We ran LDA on Al$_2$CO (aluminum monoxycarbide) in No. 115 and found that its calculated band gap is 0.96 eV. When CdIn2GeSb4 in I-42m is calculated with r²SCAN, the shear modulus (Hill average) is 22.50 GPa, the Young's modulus (Hill average) is 57.82 GPa, the elastic constant C11 is 65.76 GPa, the elastic constant C12 is 34.03 GPa, the elastic constant C13 is 35.11 GPa and the elastic constant C33 is 63.15 GPa. When GeIn$_4$O$_{14}$Si$_3$ in No. 6 is calculated with r²SCAN, the volume is 12.0 Å³ per atom. We ran PBEsol on SrInAlTeSe3 in Aem2 and found that its formation energy is -1.02 eV per atom. We ran PBEsol+D3(BJ) on NaCaCdSb in F-43m and found that its formation energy is -0.52 eV per atom. We ran PBEsol on AgGaCl$_4$ (silver tetrachlorogallate) in No. 82 and found that its electron effective mass is 0.48 electron masses. When CsNbO3 (P21/c) is measured, the volume is 18.67 Å³/atom (diffraction). When CsNbO3 in R3m is calculated with r²SCAN, the volume is 15.4 Å³ per atom. When Mg2HgZn2Te5 in R3m is calculated with PET-OMat-S (machine-learned potential) (remark: without LO-TO splitting), the highest zone-center phonon is 275 cm⁻¹. When CaLaSe$_2$ in No. 123 is calculated with LDA, the bulk modulus is 70 GPa. We ran HSE06 on F$_5$K$_2$Mo in No. 123 (remark: not the ground state; doubtful: two programs disagree under PBEsol) and found that its volume is 19.6 Å³ per atom. When TiNi2Si in P63/mmc (on the lattice of ScNi2Si) is calculated with r²SCAN, the resistivity from phonons at 300 K (in the basal plane) is 46.09 μΩ cm, the resistivity from phonons at 300 K (along c) is 171.9 μΩ cm, the electron-phonon coupling constant λ is 0.696 and the electrons' mean free path at 300 K is 3.973 nm. We ran HSE06 on BaLaO$_6$RuSr in No. 146 (remark: not the ground state) and found that its calculated band gap is 2.31 eV. We ran r²SCAN on LaZnSi in P63/mmc and found that its resistivity times mean free path, ρλ (along c) is 21.99 10⁻¹⁶ Ω m². We ran PET-OMAD-S (machine-learned potential) on In3As2Sb in Cmc21 and found that its bulk modulus is 48 GPa. When LaSTe$_3$Tl$_2$Y in No. 6 is calculated with PBEsol, the lowest optical phonon at the zone centre (negative if imaginary) is 28.02 cm⁻¹. We ran SOGGA on As$_2$Hg in No. 33 (remark: doubtful) and found that its hole mass (harmonic mean over directions) is 0.380 m_e.